Computed values

Janus PtSSe (P3m1) by PBE (remark: doubtful) → electronic DOS in a window of about ±0.2 eV centered on the Fermi energy 0.145 states/eV per atom
rock-salt RbH (No. 225) by PET-OMat-S (machine-learned potential) → average volume per atom 27.7 Å³/atom; vs measured: volume = 27.35 Å³/atom (298 K, diffraction)
Pd₄Bi₃Sb (No. 187) by PBEsol → average volume per atom 21.6 Å³/atom
LiMgPO4 (Pnma), on the lattice of LiMnPO4 by PBEsol → calculated electronic band gap 5.16 eV
MgP2TiTe6 (C2) by r2SCAN+D3(BJ) (remark: not the ground state; doubtful: it includes the strain energy of another functional's geometry) → ΔHf -0.34 eV atom⁻¹
MgZnO₂ (No. 160), -1.2% uniaxial strain along [11-20] by LDA → calculated electronic band gap 1.55 eV; vs measured: Mg0.5Zn0.5O (alloy): band gap = 4.5 eV (film, metastable solid solution)
In₂SeS (No. 187) by PBE+D3(BJ) (remark: without LO-TO splitting) → maximum zone-center phonon frequency (no LO-TO splitting) 273 cm⁻¹
GeS, sheet, -2% biaxial strain in its plane by MACE-MPA-0 (machine-learned potential) → strain-induced change in total energy 5.482 meV atom⁻¹, mean normal membrane stress (tension positive) -1.169 N/m
Ta₂N (No. 141) by PET-MAD-S 1.6 (machine-learned potential) → ΔHf -0.94 eV atom⁻¹; vs measured: Ta2N (hexagonal): formation enthalpy = -64.7 kcal/mol, or -0.935 eV/atom (298 K)
Ca₃MgO₄ (No. 123) by PBEsol → average volume per atom 12.7 Å³/atom
PbSi₂N₄ (No. 122) by SevenNet-0 (machine-learned potential) → lowest zone-centre optic mode frequency (negative when imaginary) 93.81 cm⁻¹
In₂GaAlS₆ (No. 187) by GW (G₀W₀@PBE) → calculated minimum vertical band gap 0.895 eV
Mg₂Cd₂I₅Cl₃, sheet, +4% biaxial strain in its plane by PBE → valence band maximum below the vacuum level 6.36 eV
Gd₅Ni₆Ga₁₁ (No. 65) by PBE+U → average volume per atom 17.4 Å³/atom
Al₂PAs (No. 160) by GW (G₀W₀@PBE) → calculated minimum vertical band gap 2.964 eV
zinc-blende CoN, -1.2% uniaxial strain along [111] by r2SCAN → calculated electronic band gap 0.00 eV
24R-ZnS (R3m) by PBE → a 3.844 angstrom, c lattice constant 75.40 angstrom, ρ_calc 4.024 g/cm3, average distance from each atom to its closest neighbor 2.354 angstrom; vs measured: a = 3.82, c = 65.52 Å (21R); ZnS (α, hexagonal, P63mc): density = 3.98 g/cm³
VCrCl₆, sheet, +0.75% biaxial strain in its plane by PBE → net magnetization 0.62 μ_B/atom
NbSe₂, sheet by PBE (remark: without LO-TO splitting) → maximum zone-center phonon frequency (no LO-TO splitting) 284 cm⁻¹
Ga4PAs2Sb (P3m1) by LDA → lowest zone-centre optic mode frequency (negative when imaginary) 42.28 cm⁻¹
BaFe₂PbO₆ (No. 123), -2.4% biaxial strain in the (001) plane by PBE → electronic DOS in a window of about ±0.2 eV centered on the Fermi energy 0.264 states/eV per atom, spin polarisation of the electronic states near the Fermi level -10.53 %, maximum local spin moment 2.733 μB, mean in-plane stress σ∥ (positive = tensile) -6.327 GPa
WVSe2Te2 (P-6m2) by rev-vdW-DF2 → net magnetization 0.13 μ_B/atom
InP by PBEsol0 → calculated minimum vertical band gap 1.943 eV; vs measured: band gap = 1.3 eV (300 K)
3R-NbS₂ by r2SCAN → electronic DOS in a window of about ±0.2 eV centered on the Fermi energy 0.847 states/eV per atom, mean Fermi speed 2.443 10⁵ m/s
Hf₂NbMoN₄ (No. 156) by PET-OMat-S (machine-learned potential) → ΔHf -1.03 eV atom⁻¹
Ti4CN3 (Pm-3m), on the lattice of Zr4CN3 by PBE → electronic DOS in a window of about ±0.2 eV centered on the Fermi energy 0.522 states/eV per atom
InAl₂As₃ (No. 156), +2.4% uniaxial strain along [0001] by GFN1-xTB (tight binding) → average volume per atom 23.3 Å³/atom
ZrTa₂Si₃ (No. 164) by PBEsol → ρ_calc 8.532 g/cm3, average distance from each atom to its closest neighbor 2.575 angstrom, a 3.680 angstrom, c lattice constant 8.916 angstrom, avg. NN distance at the Si site (6 neighbors) 2.594 angstrom
K₄CdP₂ (No. 166) by PBEsol → ΔHf -0.34 eV atom⁻¹
rock-salt HfN (Fm-3m) by AM05 → bulk modulus K 294 GPa; vs measured: bulk modulus = 306 GPa (rock salt, from single-crystal elastic constants)
Pd5B (I4/mmm), +1.2% uniaxial strain along [110] by PBE → average volume per atom 14.3 Å³/atom
Ga₂SeS, sheet by PBE+D3(BJ) (remark: doubtful) → electron affinity 3.64 eV